Relaxed structures from a DFT study of Se on O's site in SrBi2Ta2O9 (Cmc21)

They can include metastable forms and reference structures, such as a clean host or a free molecule. Learned potentials proposed many of the starting structures, and made any amorphous part.

A periodic cell (Bi16O71SeSr8Ta16), relaxed in r2SCAN with forces of up to 0.24 eV/Å left:
112
Lattice="0 0 -11.1166 0 11.1055 -5.5583 12.5713 -2.7764 0" pbc="T T T"
O 10.474 8.4 -15.501
O 6.282 8.422 -15.2
O 12.541 3.896 -14.065
O 8.62 4.581 -14.055
O 3.928 7.37 -14.079
Ta 10.468 4.181 -13.998
Ta 2.09 6.987 -14.006
Sr 0.001 9.764 -14.015
Bi 5.098 4.017 -13.614
Bi 5.079 9.507 -13.558
Bi 7.599 6.735 -13.543
O 10.45 2.692 -12.734
O 2.069 5.499 -12.713
O 10.495 8.258 -12.737
O 1.661 8.359 -12.672
O 1.69 2.687 -12.575
O 10.889 5.512 -12.627
O 6.418 2.75 -12.429
O 6.279 5.483 -12.339
O 6.386 8.222 -12.308
O 8.592 0.99 -11.362
O 3.968 3.826 -11.378
O 8.624 6.541 -11.375
O 3.932 9.382 -11.369
O 12.544 1.594 -11.259
Ta 2.131 4.122 -11.265
Sr 12.563 -1.378 -11.196
Ta 10.437 1.379 -11.232
Sr 12.557 4.138 -11.241
Ta 10.476 6.932 -11.239
O 12.532 7.166 -11.221
Ta 2.096 9.72 -11.229
Bi 5.19 1.582 -10.915
Bi 7.551 -1.213 -10.792
Bi 5.107 7.08 -10.837
Bi 7.59 4.36 -10.74
O 10.353 2.835 -9.956
O 2.104 5.597 -9.977
O 10.813 5.585 -9.856
O 1.692 8.349 -9.883
O 10.419 8.39 -9.941
Se 3.036 -0.106 -9.797
O 10.821 0.047 -9.836
O 1.78 2.856 -9.77
O 6.323 0.115 -9.583
O 6.321 5.689 -9.585
O 6.325 8.399 -9.589
O 6.332 2.885 -9.525
O 0.035 1.177 -8.589
O 12.506 3.861 -8.647
O 3.913 7.308 -8.555
O 8.616 -1.03 -8.527
Sr 12.506 1.413 -8.462
Ta 10.472 4.176 -8.454
O 8.611 4.55 -8.532
Ta 2.086 6.886 -8.534
Sr 12.511 6.978 -8.521
Ta 10.464 -1.362 -8.446
Ta 2.089 1.605 -8.233
Bi 5.013 9.481 -8.056
Bi 7.562 1.242 -8.002
O 3.891 2.038 -7.979
Bi 5.042 4.008 -7.959
Bi 7.577 6.787 -8.012
O 10.478 2.697 -7.169
O 2.044 5.494 -7.158
O 1.426 8.182 -7.197
O 10.481 8.236 -7.17
O 10.888 -0.052 -7.05
O 10.884 5.509 -7.063
O 1.94 0.088 -6.992
O 1.467 2.858 -6.942
O 6.279 -0.023 -6.78
O 6.364 2.744 -6.759
O 6.331 5.501 -6.757
O 6.325 8.236 -6.834
O 3.814 8.923 -6.149
Ta 2.007 9.467 -5.894
O 8.613 1.008 -5.777
O 3.94 3.867 -5.775
O 8.624 6.595 -5.736
Ta 10.459 6.932 -5.661
O 0.036 9.991 -5.668
Sr 12.535 -1.41 -5.582
Ta 10.458 1.378 -5.649
O 12.522 1.665 -5.575
Sr 12.478 4.097 -5.635
Ta 2.1 4.204 -5.611
Bi 5.088 1.545 -5.295
Bi 5.08 7.061 -5.293
Bi 7.547 -1.214 -5.241
Bi 7.578 4.331 -5.21
O 10.358 2.87 -4.392
O 1.624 8.265 -4.375
O 2.108 0.025 -4.316
O 10.805 0.045 -4.259
O 2.126 5.628 -4.339
O 10.868 5.595 -4.287
O 1.754 2.818 -4.246
O 6.285 0.09 -4.048
O 6.334 2.85 -4.038
O 6.296 5.599 -3.979
O 12.548 -1.604 -2.971
O 8.589 -1.045 -2.952
Ta 10.447 -1.378 -2.873
Ta 2.137 1.381 -2.884
Sr 12.561 1.371 -2.855
O 3.967 1.737 -2.908
Bi 7.563 1.179 -2.491
O 2.054 -0.139 -1.629
O 10.846 -0.068 -1.487
O 6.237 -0.075 -1.233

A periodic cell (Bi16O71SeSr8Ta16, charge +2), relaxed in r2SCAN with forces of up to 0.24 eV/Å left:
112
Lattice="0 0 -11.1166 0 11.1055 -5.5583 12.5713 -2.7764 0" pbc="T T T"
O 10.35 8.369 -15.461
O 1.574 8.325 -15.445
O 6.29 8.453 -15.106
O 12.539 3.919 -14.063
O 8.599 4.539 -14.138
O 3.914 7.376 -14.101
Ta 10.447 4.167 -14.013
Sr 12.495 6.908 -13.964
Ta 2.072 6.989 -13.996
Bi 5.118 4.051 -13.585
Bi 7.578 6.787 -13.522
Bi 5.103 9.54 -13.399
O 10.433 2.733 -12.69
O 2.051 5.511 -12.703
O 10.541 8.285 -12.704
O 1.68 2.737 -12.641
O 10.829 5.516 -12.64
O 1.667 8.314 -12.631
O 6.502 2.829 -12.437
O 6.277 5.514 -12.324
O 6.41 8.211 -12.225
O 8.591 1.02 -11.376
O 3.966 3.861 -11.376
Sr 12.489 -1.319 -11.281
Ta 2.121 4.115 -11.288
O 8.604 6.595 -11.341
O 3.937 9.363 -11.283
Ta 10.433 1.4 -11.219
O 12.526 1.596 -11.249
Sr 12.533 4.135 -11.241
Ta 10.46 6.937 -11.235
O 12.543 7.156 -11.229
Ta 2.085 9.697 -11.224
Bi 5.254 1.727 -10.867
Bi 7.526 -1.184 -10.781
Bi 5.067 7.102 -10.768
Bi 7.633 4.421 -10.734
Se 3.631 -0.417 -10.049
O 1.734 2.752 -9.888
O 10.365 2.816 -9.892
O 2.096 5.548 -9.932
O 10.817 5.563 -9.877
O 1.694 8.331 -9.872
O 10.435 8.357 -9.903
O 10.799 0.012 -9.841
O 6.413 0.204 -9.558
O 6.436 2.974 -9.464
O 6.287 5.689 -9.541
O 6.296 8.435 -9.523
O 0.09 1.047 -8.709
O 3.825 1.413 -8.733
O 12.524 3.897 -8.586
Sr 12.48 6.984 -8.578
Ta 10.386 -1.37 -8.456
Sr 12.514 1.43 -8.483
O 8.628 4.627 -8.491
Ta 2.087 6.868 -8.538
O 3.902 7.305 -8.506
O 8.578 -1.054 -8.415
Ta 10.464 4.2 -8.433
Ta 1.965 1.496 -8.344
Bi 5.069 9.607 -8.062
Bi 7.57 1.296 -7.987
Bi 5.104 4.104 -7.979
Bi 7.527 6.855 -7.98
O 2.006 -0.059 -7.161
O 10.93 -0.053 -7.09
O 10.481 2.73 -7.123
O 1.663 2.768 -7.055
O 2.04 5.499 -7.14
O 10.917 5.556 -7.056
O 1.483 8.227 -7.149
O 10.489 8.27 -7.12
O 6.28 2.707 -6.786
O 6.265 5.505 -6.792
O 6.272 8.305 -6.757
O 6.319 0.003 -6.712
Ta 1.787 9.525 -5.87
O 3.943 3.813 -5.805
O 8.557 6.581 -5.762
O 3.762 9.193 -5.805
O 8.631 0.998 -5.716
Ta 10.468 1.347 -5.672
O 0.013 4.356 -5.662
Ta 10.375 6.929 -5.655
Sr 12.534 -1.404 -5.583
Sr 12.461 4.042 -5.644
Ta 2.121 4.209 -5.617
O 12.554 7.3 -5.543
Bi 7.592 -1.192 -5.186
Bi 5.071 1.54 -5.235
Bi 7.55 4.33 -5.193
Bi 5.035 7.129 -5.162
O 2.081 0.04 -4.357
O 10.46 2.799 -4.356
O 10.824 0.003 -4.292
O 1.754 2.797 -4.286
O 2.142 5.621 -4.344
O 10.834 5.574 -4.316
O 6.261 0.066 -3.978
O 6.323 2.844 -4.037
O 6.268 5.627 -3.985
O 12.536 -1.597 -2.97
O 8.588 -1.047 -2.953
Ta 10.446 -1.371 -2.874
Ta 2.123 1.396 -2.903
Sr 12.54 1.385 -2.883
O 3.959 1.695 -2.897
Bi 7.609 1.227 -2.452
O 1.955 -0.088 -1.579
O 10.82 -0.019 -1.518
O 6.27 -0.042 -1.225

A periodic cell (Bi16O71SeSr8Ta16, charge +4), relaxed in r2SCAN with forces of up to 0.13 eV/Å left:
112
Lattice="0 0 -11.1166 0 11.1055 -5.5583 12.5713 -2.7764 0" pbc="T T T"
O 1.632 8.347 -15.428
O 10.357 8.345 -15.443
O 6.263 8.492 -15.073
O 8.584 4.544 -14.104
O 0 6.699 -14.084
Ta 10.431 4.167 -14.02
Sr 12.472 6.913 -13.978
Ta 2.041 6.987 -13.966
O 3.922 7.474 -14.034
Bi 5.073 4.05 -13.606
Bi 7.594 6.714 -13.54
Bi 5.066 9.376 -13.387
O 10.488 2.745 -12.68
O 1.669 2.777 -12.67
O 10.547 8.294 -12.683
O 10.829 5.522 -12.643
O 2.085 5.555 -12.635
O 1.63 8.333 -12.638
O 6.467 2.783 -12.453
O 6.278 5.475 -12.323
O 6.349 8.171 -12.256
O 3.924 9.391 -11.495
O 8.608 1.012 -11.426
O 3.972 3.788 -11.401
Sr 12.493 -1.336 -11.287
Ta 2.115 4.099 -11.28
O 8.583 6.599 -11.345
Ta 10.441 1.39 -11.229
O 12.561 1.581 -11.223
Sr 12.516 4.129 -11.23
Ta 10.437 6.929 -11.235
O 12.554 7.136 -11.187
Ta 2.031 9.701 -11.221
Bi 5.271 1.724 -10.98
Bi 7.563 -1.159 -10.806
Bi 7.622 4.41 -10.739
Bi 5.029 7.034 -10.706
O 10.794 0.002 -9.854
O 1.776 2.688 -9.906
O 10.399 2.799 -9.879
O 2.136 5.482 -9.863
O 10.789 5.552 -9.874
O 1.761 8.291 -9.902
O 10.435 8.344 -9.893
Se 3.729 -0.306 -9.768
O 6.452 0.252 -9.667
O 6.349 2.958 -9.555
O 6.279 5.666 -9.531
O 6.271 8.432 -9.54
O 0.06 1.057 -8.707
O 3.819 1.365 -8.593
O 12.557 3.942 -8.56
Sr 12.475 6.944 -8.556
Ta 10.388 -1.369 -8.456
Sr 12.483 1.455 -8.494
O 8.599 4.586 -8.474
Ta 2.099 6.85 -8.526
O 3.931 7.274 -8.518
O 8.578 -1.038 -8.447
Ta 10.439 4.195 -8.431
Ta 1.905 1.519 -8.314
Bi 5.083 9.605 -8.077
Bi 7.542 1.237 -8.018
Bi 5.063 4.06 -7.973
Bi 7.519 6.822 -7.949
O 1.598 8.307 -7.153
O 1.923 -0.014 -7.103
O 10.93 -0.045 -7.09
O 10.496 2.731 -7.113
O 1.595 2.822 -7.068
O 2.047 5.553 -7.067
O 10.897 5.553 -7.059
O 10.477 8.276 -7.106
O 6.232 -0.13 -6.84
O 6.261 2.665 -6.809
O 6.226 5.48 -6.778
O 6.259 8.294 -6.742
O 8.608 0.955 -5.75
O 3.911 3.75 -5.815
O 8.548 6.572 -5.764
Ta 1.853 9.549 -5.829
Ta 10.449 1.341 -5.672
Sr 12.47 4.073 -5.665
Ta 10.369 6.925 -5.654
Sr 12.509 -1.413 -5.574
Ta 2.092 4.214 -5.588
O 0.01 4.384 -5.612
O 3.829 9.364 -5.593
O 0.015 10.05 -5.56
Bi 7.572 -1.218 -5.208
Bi 4.989 1.572 -5.227
Bi 7.515 4.31 -5.225
Bi 5.034 7.147 -5.167
O 2.128 -0.038 -4.266
O 10.825 -0.005 -4.294
O 1.74 2.763 -4.295
O 10.422 2.789 -4.343
O 2.214 5.597 -4.279
O 10.83 5.558 -4.317
O 6.283 2.859 -4.051
O 6.247 0.056 -4.024
O 6.255 5.645 -4.003
O 12.556 -1.641 -2.951
O 8.585 -1.036 -2.986
Ta 10.448 -1.382 -2.877
Ta 2.117 1.396 -2.882
Sr 12.526 1.386 -2.889
O 3.96 1.737 -2.94
Bi 7.629 1.2 -2.527
O 10.837 -0.022 -1.53
O 2.074 0.04 -1.393
O 6.297 -0.043 -1.283

A periodic cell (Bi16O71SeSr8Ta16, charge +4, atomic moments summing to 1.6 μB), relaxed in r2SCAN with forces of up to 0.30 eV/Å left:
112
Lattice="0 0 -11.1166 0 11.1055 -5.5583 12.5713 -2.7764 0" pbc="T T T"
O 10.381 8.36 -15.46
O 1.678 8.402 -15.417
O 6.311 8.438 -15.085
O 8.592 4.527 -14.122
O 0.005 6.715 -14.101
Ta 10.44 4.169 -14.023
Sr 12.48 6.91 -13.973
Ta 2.068 6.988 -13.976
O 3.94 7.411 -14.036
Bi 5.078 4.055 -13.614
Bi 7.608 6.712 -13.533
Bi 5.119 9.381 -13.353
O 1.662 2.744 -12.654
O 10.49 2.744 -12.687
O 2.092 5.509 -12.704
O 10.524 8.296 -12.697
O 10.833 5.521 -12.649
O 1.652 8.313 -12.626
O 6.453 2.775 -12.456
O 6.282 5.465 -12.335
O 6.415 8.159 -12.216
O 8.594 1.034 -11.39
O 3.963 3.758 -11.41
O 3.936 9.363 -11.401
Sr 12.48 -1.329 -11.289
Ta 2.104 4.103 -11.298
O 8.596 6.571 -11.34
Ta 10.43 1.394 -11.228
O 12.569 1.586 -11.239
Sr 12.518 4.134 -11.238
Ta 10.445 6.931 -11.241
O 12.553 7.155 -11.222
Ta 2.055 9.698 -11.227
Bi 5.24 1.723 -11
Bi 7.532 -1.193 -10.81
Bi 7.617 4.399 -10.748
Bi 5.046 7.046 -10.721
O 10.806 0.014 -9.854
O 1.762 2.734 -9.878
O 10.416 2.812 -9.889
O 2.15 5.538 -9.942
O 10.81 5.563 -9.877
O 1.737 8.335 -9.878
O 10.432 8.352 -9.902
Se 3.641 -0.278 -9.769
O 6.342 0.191 -9.663
O 6.323 2.937 -9.574
O 6.287 5.661 -9.533
O 6.295 8.429 -9.536
O 0.064 1.06 -8.704
O 3.819 1.389 -8.637
O 12.567 3.943 -8.57
Ta 2.103 6.849 -8.552
Sr 12.481 6.956 -8.568
Ta 10.381 -1.365 -8.464
O 8.57 -1.032 -8.471
Sr 12.483 1.462 -8.49
O 8.609 4.584 -8.489
O 3.93 7.295 -8.533
Ta 10.449 4.203 -8.438
Ta 1.895 1.536 -8.311
Bi 5.101 9.613 -8.101
Bi 7.531 1.235 -8.021
Bi 5.068 4.08 -7.98
Bi 7.521 6.832 -7.969
O 1.975 -0.05 -7.172
O 10.925 -0.046 -7.098
O 10.509 2.741 -7.124
O 2.058 5.502 -7.142
O 10.908 5.56 -7.064
O 1.613 8.263 -7.133
O 10.488 8.278 -7.115
O 1.589 2.793 -7.032
O 6.276 -0.089 -6.791
O 6.272 2.687 -6.819
O 6.235 5.493 -6.782
O 6.253 8.303 -6.748
Ta 1.849 9.549 -5.866
O 8.611 0.99 -5.783
O 3.914 3.759 -5.825
O 8.553 6.582 -5.763
Ta 10.454 1.352 -5.682
Sr 12.474 4.075 -5.658
Ta 10.369 6.926 -5.661
Sr 12.5 -1.405 -5.567
Ta 2.098 4.229 -5.603
O 0.01 4.388 -5.637
O 3.867 9.469 -5.561
O 0.034 10.056 -5.578
Bi 7.595 -1.216 -5.197
Bi 5.022 1.564 -5.231
Bi 7.533 4.304 -5.231
Bi 5.056 7.116 -5.16
O 10.438 2.797 -4.355
O 2.197 5.663 -4.356
O 2.105 0.023 -4.333
O 10.812 0.006 -4.299
O 1.739 2.814 -4.276
O 10.838 5.571 -4.322
O 6.3 2.857 -4.052
O 6.262 0.06 -4.019
O 6.263 5.631 -4.01
O 12.549 -1.626 -2.963
O 8.585 -1.04 -2.971
O 3.961 1.734 -2.953
Ta 10.447 -1.377 -2.878
Ta 2.116 1.41 -2.908
Sr 12.519 1.394 -2.89
Bi 7.633 1.201 -2.513
O 2.069 -0.005 -1.476
O 10.826 -0.015 -1.527
O 6.293 -0.041 -1.288

A periodic cell (Bi16O71SeSr8Ta16, charge +1, atomic moments summing to 0.8 μB), relaxed in r2SCAN:
112
Lattice="0 0 -11.1166 0 11.1055 -5.5583 12.5713 -2.7764 0" pbc="T T T"
O 10.476 8.384 -15.476
O 1.673 8.374 -15.437
O 6.279 8.432 -15.189
O 12.562 3.919 -14.085
O 3.936 7.386 -14.051
Ta 10.465 4.187 -13.998
O 8.621 4.577 -14.034
Ta 2.098 6.989 -13.993
Sr 12.55 6.987 -14.002
Bi 5.073 4.022 -13.623
Bi 7.594 6.723 -13.56
Bi 5.07 9.497 -13.543
O 2.096 5.469 -12.754
O 10.494 2.724 -12.7
O 10.494 8.287 -12.71
O 1.672 2.682 -12.582
O 10.892 5.534 -12.635
O 1.654 8.328 -12.64
O 6.395 2.735 -12.423
O 6.277 5.482 -12.336
O 6.369 8.23 -12.321
O 8.593 1.009 -11.354
O 3.966 3.762 -11.404
O 8.621 6.544 -11.365
O 3.935 9.379 -11.392
Ta 2.121 4.113 -11.276
Sr 12.545 -1.371 -11.205
Ta 10.427 1.381 -11.228
Sr 12.545 4.135 -11.244
O 0.008 4.366 -11.24
Ta 10.472 6.935 -11.239
O 12.546 7.186 -11.233
Ta 2.092 9.713 -11.23
Bi 5.218 1.613 -10.939
Bi 7.541 -1.204 -10.788
Bi 5.096 7.071 -10.821
Bi 7.604 4.385 -10.739
O 2.152 5.612 -10.013
O 10.371 2.817 -9.926
O 10.828 5.581 -9.867
O 1.708 8.373 -9.87
O 10.425 8.377 -9.917
Se 3.129 -0.067 -9.836
O 10.827 0.038 -9.849
O 1.809 2.833 -9.781
O 6.318 0.135 -9.592
O 6.321 5.688 -9.577
O 6.323 8.403 -9.596
O 6.311 2.893 -9.548
O 12.529 3.865 -8.664
O 0.044 1.182 -8.587
O 8.615 -1.015 -8.529
Sr 12.495 1.416 -8.468
Ta 10.48 4.183 -8.455
O 8.623 4.554 -8.538
Ta 2.088 6.87 -8.548
Sr 12.499 6.984 -8.531
O 3.913 7.323 -8.549
Ta 10.459 -1.355 -8.448
Ta 2.075 1.62 -8.22
Bi 5.001 9.477 -8.059
Bi 7.566 1.239 -8.006
Bi 5.022 4.013 -7.956
Bi 7.579 6.795 -8.004
O 3.88 2.045 -7.946
O 2.05 5.465 -7.2
O 1.427 8.167 -7.184
O 1.984 0.004 -7.121
O 10.892 -0.032 -7.061
O 10.503 2.729 -7.141
O 10.901 5.528 -7.072
O 10.488 8.266 -7.144
O 1.463 2.844 -6.921
O 6.277 -0.032 -6.781
O 6.36 2.749 -6.763
O 6.326 5.507 -6.753
O 6.325 8.249 -6.829
O 3.814 8.931 -6.151
Ta 1.993 9.46 -5.917
O 8.616 1.018 -5.791
O 3.935 3.87 -5.768
O 8.625 6.6 -5.75
Ta 10.46 1.385 -5.651
Ta 10.455 6.934 -5.663
O 0.047 10.002 -5.671
Sr 12.51 -1.401 -5.573
O 12.531 1.675 -5.568
Sr 12.473 4.105 -5.614
Ta 2.097 4.226 -5.603
Bi 5.078 1.555 -5.305
Bi 5.075 7.073 -5.292
Bi 7.557 -1.219 -5.234
Bi 7.567 4.323 -5.222
O 2.118 0.075 -4.374
O 10.363 2.851 -4.36
O 2.138 5.713 -4.403
O 10.805 0.037 -4.271
O 10.86 5.59 -4.292
O 1.758 2.864 -4.225
O 6.29 0.095 -4.054
O 6.329 2.851 -4.032
O 6.298 5.601 -3.981
O 12.553 -1.604 -2.975
O 8.589 -1.033 -2.955
Ta 10.447 -1.372 -2.874
Ta 2.135 1.399 -2.897
Sr 12.545 1.384 -2.855
O 3.963 1.761 -2.897
Bi 7.56 1.178 -2.523
O 2.079 -0.126 -1.623
O 10.848 -0.043 -1.498
O 6.231 -0.048 -1.234

A periodic cell (Bi16O71SeSr8Ta16, charge +3, atomic moments summing to 0.8 μB), relaxed in r2SCAN with forces of up to 0.40 eV/Å left:
112
Lattice="0 0 -11.1166 0 11.1055 -5.5583 12.5713 -2.7764 0" pbc="T T T"
O 10.338 8.359 -15.451
O 1.621 8.357 -15.43
O 6.295 8.448 -15.097
O 12.552 3.931 -14.073
O 8.588 4.528 -14.122
O 3.921 7.402 -14.082
Ta 10.438 4.164 -14.012
Sr 12.477 6.898 -13.96
Ta 2.075 6.985 -13.978
Bi 5.087 4.038 -13.584
Bi 7.58 6.749 -13.531
Bi 5.127 9.495 -13.372
O 10.46 2.737 -12.68
O 1.666 2.751 -12.652
O 2.08 5.521 -12.676
O 10.534 8.287 -12.691
O 10.821 5.515 -12.637
O 1.655 8.314 -12.626
O 6.464 2.791 -12.423
O 6.271 5.49 -12.323
O 6.394 8.194 -12.235
O 8.593 1.025 -11.379
O 3.962 3.78 -11.372
O 3.937 9.367 -11.35
Sr 12.479 -1.328 -11.285
Ta 2.111 4.103 -11.282
O 8.59 6.588 -11.334
Ta 10.431 1.394 -11.218
O 12.546 1.589 -11.236
Sr 12.524 4.132 -11.238
Ta 10.447 6.931 -11.233
O 12.541 7.149 -11.215
Ta 2.073 9.692 -11.224
Bi 5.269 1.714 -10.904
Bi 7.537 -1.191 -10.779
Bi 7.625 4.424 -10.737
Bi 5.052 7.084 -10.745
Se 3.677 -0.37 -9.996
O 1.729 2.729 -9.887
O 10.388 2.806 -9.881
O 2.124 5.521 -9.909
O 10.803 5.557 -9.872
O 1.714 8.319 -9.88
O 10.426 8.35 -9.894
O 10.797 0.006 -9.843
O 6.412 0.203 -9.579
O 6.378 2.955 -9.51
O 6.277 5.673 -9.532
O 6.295 8.428 -9.531
O 0.068 1.04 -8.705
O 3.793 1.35 -8.725
O 12.539 3.915 -8.574
Sr 12.475 6.964 -8.574
Ta 10.385 -1.374 -8.453
Sr 12.499 1.441 -8.485
O 8.61 4.595 -8.488
Ta 2.09 6.86 -8.536
O 3.91 7.311 -8.511
O 8.575 -1.043 -8.419
Ta 10.451 4.197 -8.43
Ta 1.925 1.503 -8.332
Bi 5.083 9.597 -8.067
Bi 7.566 1.267 -7.983
Bi 5.084 4.098 -7.965
Bi 7.521 6.841 -7.971
O 1.977 -0.06 -7.159
O 10.93 -0.052 -7.088
O 10.489 2.732 -7.115
O 1.645 2.78 -7.051
O 2.049 5.516 -7.115
O 10.901 5.555 -7.056
O 1.524 8.25 -7.149
O 10.475 8.274 -7.11
O 6.273 2.696 -6.794
O 6.248 5.497 -6.781
O 6.268 8.297 -6.751
O 6.306 -0.035 -6.73
Ta 1.785 9.535 -5.861
O 3.932 3.792 -5.805
O 8.543 6.573 -5.759
O 3.793 9.295 -5.754
O 8.625 0.986 -5.733
Ta 10.466 1.344 -5.67
Ta 10.362 6.925 -5.651
Sr 12.519 -1.411 -5.575
Sr 12.461 4.054 -5.648
Ta 2.11 4.214 -5.606
O 0.012 4.364 -5.649
O 12.548 7.285 -5.548
Bi 7.593 -1.203 -5.186
Bi 5.051 1.543 -5.22
Bi 7.537 4.315 -5.199
Bi 5.044 7.12 -5.155
O 2.092 0.015 -4.325
O 10.824 -0.001 -4.291
O 1.745 2.79 -4.285
O 10.452 2.791 -4.346
O 2.159 5.62 -4.323
O 10.823 5.566 -4.314
O 6.265 0.064 -3.988
O 6.305 2.85 -4.029
O 6.258 5.625 -3.991
O 12.537 -1.618 -2.959
O 8.585 -1.035 -2.956
Ta 10.446 -1.377 -2.872
Ta 2.115 1.401 -2.898
Sr 12.53 1.392 -2.885
O 3.956 1.71 -2.912
Bi 7.624 1.2 -2.469
O 1.992 -0.029 -1.496
O 10.822 -0.017 -1.52
O 6.285 -0.05 -1.24

A periodic cell (Bi16O71SeSr8Ta16, charge +6), relaxed in r2SCAN with forces of up to 0.16 eV/Å left:
112
Lattice="0 0 -11.1166 0 11.1055 -5.5583 12.5713 -2.7764 0" pbc="T T T"
O 10.814 8.282 -15.476
O 6.282 8.207 -15.168
O 8.585 4.498 -14.264
O 3.866 7.333 -14.292
Ta 2.026 7.049 -14.101
O 12.509 3.96 -13.962
Ta 10.415 4.146 -13.995
Sr 12.455 6.896 -13.911
Bi 5.06 9.512 -13.712
Bi 7.485 6.733 -13.575
O 2.173 5.633 -12.658
O 1.732 8.34 -12.661
O 10.491 8.281 -12.659
O 6.647 2.735 -12.598
O 1.798 2.812 -12.623
O 10.345 2.753 -12.615
O 10.69 5.524 -12.622
O 6.237 5.425 -12.358
O 6.225 8.21 -12.395
Sr 12.411 -1.327 -11.33
O 12.536 1.605 -11.31
Ta 1.848 4.385 -11.331
O 12.55 7.115 -11.313
Ta 10.19 1.389 -11.175
Sr 12.427 4.224 -11.237
O 8.534 6.663 -11.226
Ta 10.415 6.935 -11.21
O 3.929 9.264 -11.162
O 8.359 1.204 -11.071
Ta 2.079 9.61 -11.147
Bi 5.966 1.347 -11.047
O 3.819 3.57 -10.993
Bi 7.583 -1.615 -10.818
Bi 7.654 4.449 -10.806
Bi 4.915 7.15 -10.827
Se 3.242 1.962 -10.709
O 1.691 2.632 -10.005
O 1.75 -0.07 -9.869
O 10.762 0.001 -9.861
O 10.826 5.565 -9.85
O 10.471 2.806 -9.84
O 2.006 5.532 -9.815
O 1.616 8.268 -9.847
O 10.53 8.324 -9.842
O 6.433 -0.197 -9.574
O 6.226 5.597 -9.568
O 6.278 8.349 -9.611
O 6.559 2.857 -9.505
O 3.785 1.639 -9.079
O 8.556 -1.473 -8.621
O 3.886 7.335 -8.557
Ta 10.379 -1.425 -8.462
O 8.621 4.643 -8.507
Sr 12.517 6.992 -8.53
Sr 12.469 1.412 -8.386
O 12.523 3.952 -8.386
Ta 10.448 4.198 -8.413
Ta 2.055 6.96 -8.37
O 0.003 1.236 -8.291
Ta 1.881 1.264 -8.276
Bi 5.182 4.035 -8.144
Bi 7.474 6.788 -8.133
Bi 5.098 9.553 -8.108
Bi 7.576 1.205 -7.894
O 10.635 -0.043 -7.118
O 1.889 2.775 -7.127
O 10.378 2.773 -7.066
O 2.245 -0.045 -7.027
O 2.08 5.552 -7.033
O 10.873 5.618 -7.004
O 10.577 8.278 -7.016
O 1.647 8.389 -7.03
O 6.206 -0.118 -6.832
O 6.267 2.624 -6.829
O 6.271 5.452 -6.832
O 6.242 8.211 -6.803
O 12.495 1.454 -5.785
O 8.516 1.045 -5.674
Ta 10.411 1.346 -5.666
Sr 12.5 4.034 -5.678
O 4.045 9.547 -5.657
Ta 2.249 9.702 -5.674
Sr 12.458 -1.393 -5.574
O 3.984 3.85 -5.593
Ta 2.159 4.139 -5.629
O 8.439 6.729 -5.563
Ta 10.246 6.874 -5.627
Bi 7.504 -1.358 -5.353
Bi 4.99 1.466 -5.29
Bi 7.531 4.225 -5.273
Bi 5.008 6.905 -5.292
O 1.523 8.384 -4.383
O 1.964 -0.042 -4.257
O 10.736 -0.006 -4.273
O 1.71 2.736 -4.303
O 10.5 2.753 -4.304
O 1.934 5.544 -4.293
O 10.889 5.576 -4.33
O 6.25 -0.006 -4.111
O 6.337 2.725 -4.11
O 6.191 5.47 -4.029
O 8.549 -1.186 -3.117
Sr 12.464 1.37 -2.969
O 3.935 1.57 -2.953
O 12.489 -1.465 -2.868
Ta 10.406 -1.398 -2.865
Bi 7.693 1.115 -2.859
Ta 2.079 1.394 -2.902
Bi 5.183 3.926 -2.577
O 10.572 0.023 -1.475
O 6.558 -0.179 -1.414
O 1.793 -0.032 -1.446
